DFT results

Within DFT-LDA, tetragonal O3PbV is found to have an electronic density of states near the Fermi level (within about 0.4 eV) of 0.384 states/eV per atom, a spin polarization ratio near the Fermi energy of 93.44 % and a largest single-site spin moment (m_max) of 1.074 μ_B. Within rVV10, molybdenum incorporated on the copper sublattice in CuO3Si in Pmma, orthorhombic (1 out of 6) (remark: not the ground state; doubtful: the moment doesn't fit the electron count, so bands are partly filled on this k-mesh) is found to have a total magnetization of the cell of 6.755 μ_B and a largest single-site spin moment (m_max) of 1.668 μ_B. Titanium incorporated on the barium sublattice in Ba2CuO3 in Immm, orthorhombic (1 out of 10) was studied in GGA-PBEsol (remark: doubtful: two programs disagree under PBEsol), where its electronic density of states near the Fermi level (within about 0.4 eV) equals 0.206 states/eV per atom, its total magnetization of the cell equals 1.001 μ_B and its largest single-site spin moment (m_max) equals 0.400 μ_B. the AsAuTe(100) surface in C2/m, monoclinic (17.7 Å thick layer) was studied in DFT-LDA, where its vacuum work function equals 4.84 eV. Arsenic incorporated on the antimony sublattice in AuNa2Sb in Cmcm, orthorhombic (1 out of 8) was studied in r²SCAN, where its ΔE_sub equals -0.11 eV. the MoPdTiZr(110) surface in F-43m, cubic (9.1 Å thick layer) was studied in HSE, where its electronic density of states near the Fermi level (within about 0.2 eV) equals 0.555 states/eV per atom. The (010) surface of Ba2GeNAs in P21/m (10.4 Å film) was studied in HSE, where its electron affinity (EA) equals 2.37 eV. Ge2S4Se4SiSn in P2, monoclinic was studied in MS1, where its formation energy equals -0.38 eV per atom. Within r²SCAN, aluminum incorporated on the gallium sublattice in GaRu2Y5 in Fmmm, orthorhombic (1 out of 4) is found to have an electronic density of states near the Fermi level (within about 0.4 eV) of 0.722 states/eV per atom. Ba2O4Ta in I4/mmm, tetragonal was studied in SevenNet-0 (machine-learned potential), where its elastic constant C44 equals 31.33 GPa, its ν_VRH equals 0.293, its longitudinal sound velocity vl (polycrystalline) equals 4.219 km s⁻¹, its transverse sound velocity vt of the polycrystalline aggregate equals 2.282 km s⁻¹ and its Debye temperature ΘD from the average sound velocity equals 296.4 K. the NiAs-type CoS(10-10) surface in P6_3/mmc, hexagonal (8.6 Å thick layer) was studied in DFT-LDA (remark: doubtful: it includes the strain energy of another functional's geometry), where its γ_surf equals 0.83 J m-2. the Ir2TaZr(110) surface in P4/mmm, tetragonal (10.5 Å thick layer) was studied in PET-OMAD-S (machine-learned potential), where its γ_surf equals 2.41 J m-2. CoCu2Ni in P3m1, trigonal was studied in r2SCAN+rVV10, where its electronic density of states near the Fermi level (within about 0.4 eV) equals 0.626 states/eV per atom, its spin polarization ratio near the Fermi energy equals -44.11 % and its largest single-site spin moment (m_max) equals 1.890 μ_B. Within HISS, the Cu3Ga2Y(10-10) surface in P6_3/mmc, hexagonal (3.5 Å thick layer) is found to have a computed energy band gap of 0.00 eV. CoPd12Rh2 in C2/m, monoclinic was studied in GGA-PBEsol (remark: doubtful: it relaxed to a cell whose proportions differ from the given one's by over 8%), where its net magnetic moment μ equals 0.37 Bohr magnetons per atom. A two-dimensional structure of BrOSc in Pmmn, orthorhombic (2L) was studied in HSEsol, where its electron effective mass equals 1.03 mₑ. Mercury incorporated on the zinc sublattice (site 1 of 2) in Cd4MgTe7Zn2 in Imm2, orthorhombic (1 out of 4) was studied in GGA-PBEsol, where its ΔE_sub equals 0.45 eV. In experiments on O4Sn3 (P21/c), the band gap is 2.61 eV (nanostructure, diffuse reflectance). A two-dimensional structure of O4Sn3 in P2_1/c, monoclinic (2L) was studied in rev-vdW-DF2, where its computed energy band gap equals 2.23 eV. Within vdW-DF3-opt2, AlCu2Pt in P4/mmm, tetragonal is found to have an electronic density of states near the Fermi level (within about 0.4 eV) of 0.367 states/eV per atom. the Ca2Hf3O8(100) surface in C2/m, monoclinic (15.7 Å thick layer) was studied in HSE, where its IP equals 5.09 eV. Neutral antisite gallium on the arsenic sublattice in AsGa4N2P in Pm, monoclinic (supercell size: 32 atoms, reference: pure elements) was studied in r²SCAN, where its energy of formation equals 1.36 eV. Within HSE, Sc2Ir6B in Fm-3m is found to have an electronic density of states near the Fermi level (within about 0.4 eV) of 0.332 states/eV per atom, a G_VRH of 160.0 GPa, an aggregate Young's modulus Y (VRH) of 402.8 GPa, an elastic constant C11 of 469.7 GPa, an elastic constant C12 of 182.7 GPa and an elastic constant C44 of 172.0 GPa. Within vdW-DF2, Pb3S4Sn in Pm, monoclinic is found to have a computed maximum bandgap in the neighbourhood of the Fermi energy of 0.312 eV and a computed E_LUMO − E_HOMO of 0.312 eV. Within GGA-PBEsol, the Cu5Pt4(001) surface in I4/mmm, tetragonal (7.6 Å thick layer) is found to have a vacuum work function of 5.31 eV. Within GGA-PBEsol, a neutral interstitial hydrogen atom in Co3MoRh3Ta in P-6m2, hexagonal (24-atom host supercell) is found to have a spin polarization ratio near the Fermi energy of -1.79 %, a total magnetization of the cell of 2.704 μ_B and a largest single-site spin moment (m_max) of 0.347 μ_B. Within GGA-PBEsol, the In2TaTi(110) surface in P4/mmm, tetragonal (8.3 Å thick layer) is found to have an electronic density of states near the Fermi level (within about 0.2 eV) of 0.868 states/eV per atom. Ce6MgSn in P4/mmm, tetragonal was studied in GGA-PBEsol, where its mean atomic volume equals 25.7 Å3/atom. the FePt3V2(010) surface in Cmmm, orthorhombic (11.3 Å thick layer) was studied in r2SCAN+rVV10 (remark: not the ground state; doubtful), where its electronic density of states near the Fermi level (within about 0.2 eV) equals 0.826 states/eV per atom, its spin polarization ratio near the Fermi energy equals -21.28 % and its largest single-site spin moment (m_max) equals 3.122 μ_B. Within r2SCAN+rVV10, manganese incorporated on the iridium sublattice in IrPtTe6 in R-3, rhombohedral (1 out of 4) is found to have an electronic density of states near the Fermi level (within about 0.4 eV) of 0.420 states/eV per atom, a spin polarization ratio near the Fermi energy of 1.12 %, a total magnetization of the cell of 2.812 μ_B and a largest single-site spin moment (m_max) of 3.375 μ_B. BaIrPtS2O4 in C2 was studied in DFT-LDA, where its net magnetic moment μ equals 0.15 Bohr magnetons per atom. Within DFT-LDA, the (001) surface of Sr3Si2As4 in C2/c (6.2 Å film) (remark: doubtful: it includes the strain energy of another functional's geometry) is found to have a γ_surf of 0.57 J m-2. As2La5P2Sb in C2/m, monoclinic was studied in r²SCAN (remark: doubtful: it includes the strain energy of another functional's geometry), where its formation energy equals -1.75 eV per atom.